DFT results

LDA run on Zr3PtCu2Al3 in P-62m, hexagonal finished: cell volume per atom = 16.2 Å3/atom
r²SCAN run on Zn2Y2Cu2As3P in Cm, monoclinic, ε_biax = +2% in the (001) plane, all other strains zero (remark: without LO-TO splitting) finished: maximum zone-center phonon frequency (no LO-TO splitting) = 271 cm-1
PBEsol run on Y4AsP2Te in Cmmm finished: incompressibility = 84 GPa
optB88-vdW run on Li3Zr3PdPt2Ga3 in Imm2, orthorhombic (remark: doubtful: it includes the strain energy of another functional's geometry) finished: formation energy from the elements = -0.76 eV/atom
r2SCAN+rVV10 run on MgSiO3 in P21/m, monoclinic finished: hole conductivity effective mass (directional harmonic mean) = 4.771 m_0
r2SCAN+rVV10 run on TiSe2 in P42/mnm, tetragonal finished: density of states N(E) averaged over approximately E_F ± 0.2 eV = 0.143 states/eV per atom
PBEsol run on Mg4Pt3AuGa2 in C2, monoclinic, +1% equibiaxial strain in (001) finished: cell volume per atom = 17.8 Å3/atom
BEEF-vdW run on GaSb in R-3m, rhombohedral finished: density of states N(E) averaged over approximately E_F ± 0.2 eV = 0.049 states/eV per atom
GFN1-xTB (tight binding) run on NbMoS2Se2 in P-6m2 (remark: doubtful: it relaxed to a cell whose proportions differ from the given one's by over 8%; without LO-TO splitting) finished: maximum zone-center phonon frequency (no LO-TO splitting) = 340 cm-1
Stillinger-Weber (force field) run on Cd4Zn2Se3STe2 in C2, monoclinic finished: transverse elastic wave velocity in the polycrystal = 2.249 km s⁻¹, θ_D from elastic constants = 247.8 K
HSE06 run on Cs4Au2SbAs in Amm2, orthorhombic finished: transverse elastic wave velocity in the polycrystal = 0.910 km s⁻¹, θ_D from elastic constants = 88.82 K
vdW-DF-cx run on NaN3 in I4/mcm finished: θ_D from elastic constants = 412.4 K
LDA run on C54-TiSi2, under uniaxial strain of +1.2% in the [001] direction finished: theoretical band gap E_g = 0.00 eV [lab value: unstrained TiSi2 (Fddd): band gap 0 eV (a metal, no gap)]
PBEsol run on Cd2ZnSTe2 in I-4m2, tetragonal finished: minimum optical phonon frequency ω_min at the Γ point (imaginary modes negative) = 41.30 cm-1, Tr(κ_L)/3 at 300 K = 6.976 W/m-K, κ_lat ⊥ c at 300 K = 7.788 W/m-K, mean κ_lat of the monoisotopic crystal at T = 300 K = 7.157 W/m-K
PBEsol run on CuGe2P3 in Imm2, orthorhombic finished: incompressibility = 89 GPa [lab value: CuGe2P3 (E1, F-43m): bulk modulus 86.7 GPa]
PBEsol run on Ta2O5 in Cmmm, orthorhombic, 6 GPa finished: cell volume per atom = 13.5 Å3/atom [lab value: Ta2O5 (Pmmm) at ambient pressure: volume 12.73 Å³/atom (diffraction)]
PET-OMat-S+D3(BJ) (machine-learned potential) run on GeBiTe2Se in C2, +1% biaxial strain in the (001) plane finished: minimum optical phonon frequency ω_min at the Γ point (imaginary modes negative) = 19.79 cm-1
r²SCAN run on SnGe in P-3m1, trigonal, 1 GPa finished: minimum optical phonon frequency ω_min at the Γ point (imaginary modes negative) = 37.42 cm-1
LDA run on ScAgSeTe in R-3m, rhombohedral, 1 GPa finished: cell volume per atom = 23.0 Å3/atom
r2SCAN+rVV10 run on NiSnSeS2 in C2/m finished: cell volume per atom = 23.2 Å3/atom
r²SCAN run on AlSbO4 in Cmmm finished: cell volume per atom = 10.2 Å3/atom
MS0 run on Pb2Cd2SeTe3 in Pm, monoclinic finished: formation energy from the elements = -0.37 eV/atom
LDA run on Cd4Hg2S4TeSe in P1, triclinic, ε_biax = +4.5% in the (001) plane, all other strains zero finished: E(ε) − E(0) = 39.78 meV/atom, average in-plane stress (tensile positive) = 4.858 GPa
r2SCAN+D4 run on CuAlS2 in P42/m, tetragonal finished: formation energy from the elements = -0.84 eV/atom